PBE run on Li2AgGe in R-3m, at 1.5 GPa finished: volume = 15.2 Å³/atom [experiment: Li2AgGe (R-3m) at ambient pressure: volume = 15.20 Å³/atom (150 K, diffraction)]
PBE run on double perovskite Ba2LiO6Os, -0.75% biaxial strain parallel to (111) finished: volume = 13.6 Å³/atom [experiment: unstrained Ba2LiO6Os (Fm-3m): volume = 13.31 Å³/atom (diffraction)]
PBE run on orthorhombic Ba2O6SnTi in Pmm2, no. 25, +1% biaxial strain parallel to (001) finished: volume = 14.1 Å³/atom
rigid-ion Morse (force field) run on orthorhombic GeO8Si3 in Immm, no. 71, -4.5% [010] uniaxial strain finished: volume = 8.4 Å³/atom
PBE run on YScGaN3 in Pmmm finished: volume = 12.2 Å³/atom
MACE-MPA-0 (machine-learned potential) run on tetragonal GeO8Si2Zr in I-4m2, no. 119 finished: volume = 10.5 Å³/atom
PBE run on hexagonal GaInO6Y2 in P-6m2, no. 187, at 16 gigapascals finished: volume = 12.5 Å³/atom
PBEsol run on trigonal Al4InN6Sc in P3m1, no. 156 finished: volume = 11.9 Å³/atom
PBE run on InCu7O4 in C2/m finished: volume = 14.8 Å³/atom
rigid-ion Morse (force field) run on tetragonal MgO2Zn in P4mm, no. 99, +1.5% [001] uniaxial strain finished: volume = 9.4 Å³/atom
PET-OMat-S (machine-learned potential) run on Mn2PdZn in P4/mmm (remark: not the ground state) finished: volume = 14.7 Å³/atom
PBE run on cubic CdCuSb in F-43m, no. 216 finished: volume = 21.7 Å³/atom
PBEsol run on cubic BaSi2 in P4132 finished: volume = 24.7 Å³/atom [experiment: BaSi2 (P-3m1): volume = 25.20 Å³/atom (diffraction)]
PBE run on monoclinic NbO10Ta3 in Pm, no. 6, +1% [010] uniaxial strain finished: volume = 14.2 Å³/atom
PBE run on trigonal Co2GeNi2Si in P3m1, no. 156 finished: volume = 11.3 Å³/atom
rSCAN run on ZnSiN2 in P3m1 finished: volume = 10.4 Å³/atom